{"formula": "alpha-FeBiO3", "xc": "LDA+U", "largest on-site spin moment [Bohr magnetons]": 4.094, "experimental value": "ordered moment 4.11 μB (rhombohedrally distorted perovskite, single crystal, for Fe)"}
{"formula": "OsHBr6", "sg": "#12", "case": "at p = 8 GPa", "xc": "TASK", "largest on-site spin moment [Bohr magnetons]": 1.718}
{"formula": "VHfI6", "sg": "#12", "case": "biaxial ε∥ = +1.5%, (0001) plane", "xc": "mBEEF", "largest on-site spin moment [Bohr magnetons]": 2.565}
{"formula": "wolframite-type WNiO4", "case": "biaxial ε∥ = +1.5%, (010) plane", "xc": "r2SCAN+SOC", "remark": "not the ground state", "largest on-site spin moment [Bohr magnetons]": 1.685, "largest orbital moment magnitude on any atom [Bohr magnetons]": 0.091, "experimental value": "unstrained WNiO4 (P2/c): ordered moment 2.25 μB (single crystal, for Ni, single-crystal neutron diffraction)"}
{"formula": "MnTiTe4", "sg": "#164", "case": "strained +2.25% in shear between [11-20] and [0001]", "xc": "HSE03", "largest on-site spin moment [Bohr magnetons]": 3.956}
{"formula": "MnPd2PtO6", "sg": "Cmmm", "case": "+1.5% biaxial strain in the (001) plane, other dimensions held", "xc": "HSE", "largest on-site spin moment [Bohr magnetons]": 4.471, "strain-induced change in total energy [meV per atom]": 7.965, "average of the two in-plane principal stresses (tension taken as positive) [GPa]": 7.431}
{"formula": "Mn2SrBa2O8", "sg": "#166", "case": "+1.5% biaxial (0001) strain at constant perpendicular cell length", "xc": "r2SCAN+rVV10", "largest on-site spin moment [Bohr magnetons]": 1.541, "strain-induced change in total energy [meV per atom]": 3.692, "average of the two in-plane principal stresses (tension taken as positive) [GPa]": 2.560}
{"formula": "Fe5Mn", "sg": "#216", "case": "at p = 5 GPa", "xc": "HSE", "largest on-site spin moment [Bohr magnetons]": 3.966}
{"formula": "MnTe", "sg": "P63mc", "case": "on the lattice of CdTe", "xc": "r2SCAN+rVV10", "largest on-site spin moment [Bohr magnetons]": 4.688, "experimental value": "unstrained MnTe (NiAs type, P63/mmc): ordered moment 5 μB (for Mn)"}
{"formula": "ScGdO2", "sg": "#166", "xc": "GGA-PBEsol", "largest on-site spin moment [Bohr magnetons]": 6.777}
{"formula": "CdMnIn2F6", "sg": "#225", "case": "keeping the In2MnZnF6 lattice", "xc": "HSE", "largest on-site spin moment [Bohr magnetons]": 4.380}
{"formula": "MnSnF6", "sg": "P-1", "case": "on the lattice of CuSnF6", "xc": "HSE", "largest on-site spin moment [Bohr magnetons]": 4.433}
{"formula": "CrSbF6", "sg": "#148", "xc": "PBEsol+SOC", "largest on-site spin moment [Bohr magnetons]": 2.808, "largest orbital moment magnitude on any atom [Bohr magnetons]": 0.047}
{"formula": "Cd2MnS3", "sg": "P63mc", "case": "+2% biaxial strain in the (11-20) plane", "xc": "HSE", "remark": "not the ground state", "largest on-site spin moment [Bohr magnetons]": 4.549, "strain-induced change in total energy [meV per atom]": 5.185, "average of the two in-plane principal stresses (tension taken as positive) [GPa]": 1.715}
{"formula": "ilmenite-type NiMnO3", "case": "biaxial ε∥ = -1%, (0001) plane", "xc": "r2SCAN+rVV10", "largest on-site spin moment [Bohr magnetons]": 2.526, "experimental value": "unstrained NiMnO3 (R-3): ordered moment 2.2 μB (for Mn, neutron diffraction)"}
{"formula": "V2Rb2Br5Cl", "sg": "#38", "xc": "LDA", "remark": "not the ground state", "largest on-site spin moment [Bohr magnetons]": 2.869}
{"formula": "VWTe4", "sg": "#38", "xc": "rVV10", "largest on-site spin moment [Bohr magnetons]": 1.019}
{"formula": "VHfO4", "sg": "#109", "xc": "HSE", "largest on-site spin moment [Bohr magnetons]": 0.852}
{"formula": "SrInFeF6", "sg": "P3m1", "case": "on the lattice of BaInFeF6", "xc": "r²SCAN", "largest on-site spin moment [Bohr magnetons]": 4.145}
{"formula": "Sr2CrNbO6", "sg": "C2/m", "case": "at 6 GPa", "xc": "WC", "remark": "not the ground state", "largest on-site spin moment [Bohr magnetons]": 2.513}
{"formula": "Ba2LaRuO6", "sg": "R-3", "case": "-1.5% biaxial strain in the (0001) plane", "xc": "LDA", "remark": "not the ground state", "largest on-site spin moment [Bohr magnetons]": 1.838, "experimental value": "unstrained Ba2LaRuO6 (P-1): ordered moment 1.96 μB (powder, for Ru, neutron diffraction)"}
{"formula": "VSrO2", "sg": "#166", "case": "keeping the CaVO2 lattice", "xc": "LAK", "largest on-site spin moment [Bohr magnetons]": 2.525}
{"formula": "VCaO2", "sg": "#166", "xc": "MS-B86bl", "remark": "not the ground state", "largest on-site spin moment [Bohr magnetons]": 2.585}
{"formula": "CuCl3", "sg": "#12", "xc": "r2SCAN+D4", "largest on-site spin moment [Bohr magnetons]": 0.783}